DFT-HSE06 predicts that Pd2CuGa (No. 123) has a lowest q = 0 optical phonon frequency ν_opt (minus sign if imaginary) of 109.3 cm^-1.

DFT-r2SCAN predicts that Hg2SnGeAs3P (No. 1) has a lattice constant a of 5.987 Å, a lattice constant b of 6.009 Å, a unit cell dimension c of 7.169 Å, a mass per unit volume of 6.732 g cm⁻³ and an average distance from each atom to its closest neighbor of 2.465 Å.

DFT-PBEsol predicts that CdSnTe2 (P4/mmm) has a N(E) within ~0.2 eV of E_F of 0.234 states/eV per atom, an average electron speed at the Fermi level of 6.682 10⁵ m/s, a Hill-averaged shear modulus G_H of 23.48 GPa, a modulus of elasticity (Hill average) of 61.15 GPa, a C11 of 80.66 GPa and a C12 of 51.32 GPa.

DFT-HSE06 gives V2RuNi3 (P4/mmm) a N(E) within ~0.2 eV of E_F of 0.728 states/eV per atom.

DFT-HSE06 predicts that AgGaSe2O8 (No. 12) has a calculated direct band gap of 3.400 eV.

DFT-HSE06 predicts that Mo6Co7 (R-3m) has a N(E) within ~0.4 eV of E_F of 0.520 states/eV per atom, a spin polarization ratio near the Fermi energy of 2.28 % and a maximum spin magnetic moment on a single atom of 2.237 μB.

In the lab, LaTiO3 (Pm-3m) shows a volume of 12.05 Å³/atom (diffraction). DFT-PBEsol predicts that lanthanum titanium trioxide (No. 194) has an average volume per atom of 14 A^3/atom.

DFT-HSE06 predicts that CuPt (No. 51) has an average volume per atom of 14 A^3/atom.

DFT-PBEsol gives Ba4Cu2S5O (C2/m) a calculated energy gap of 0.3 eV.

DFT (LDA) predicts that Ca3HgO (No. 221) (remark: doubtful) has a Hill-averaged shear modulus G_H of 35.59 GPa, a modulus of elasticity (Hill average) of 88.81 GPa, a C11 of 92.20 GPa, a C12 of 41.92 GPa, a Poisson's ratio ν_H in the Hill approximation of 0.248 and an isotropic aggregate V_P of 4.481 km s⁻¹.

DFT-r2SCAN predicts that Hg5Se4Te (R3m) has a mass per unit volume of 7.789 g cm⁻³, an average distance from each atom to its closest neighbor of 2.693 Å, a lattice constant a of 4.436 Å, a unit cell dimension c of 54.30 Å and an average distance from the Hg site to its 4 nearest neighbors of 2.717 Å.

DFT-HSE06 predicts that Hf2FeSi (No. 59) has a calculated energy gap of 0.0 eV.

DFT-PBEsol gives Ta5TiSi8 (No. 38) a formation energy per atom of -0.4 eV per atom.

DFT-HSE06 gives Au5NiAs (No. 123) a N(E) within ~0.4 eV of E_F of 0.404 states/eV per atom.

WC gives Co3Cu3Sn2 (No. 47) (remark: doubtful: it includes the strain energy of another functional's geometry) a formation energy per atom of 0.1 eV per atom.

DFT-PBEsol predicts that CoCr2Se4 (No. 12) (+3% biaxial strain parallel to (001), zero out-of-plane strain) has a magnetic moment per atom of 1.0 Bohr magnetons per atom.